Calculated properties

formula, symmetry, system, method, result, experiment
Ni2SiO4 spinel, -, "(001)-plane biaxial strain: +3%, cell clamped out of plane", r²SCAN+rVV10, maximum local spin moment 1.674 μB, "Ni2SiO4 (Pnma): ordered moment = 2.08 μB (for Ni, the larger of two sites' moments, at 2 K, by neutron diffraction, on a powder)"
ScSb2O4Cl, P4/mmm, -, r2SCAN meta-GGA, CBM effective mass 0.28 m0, -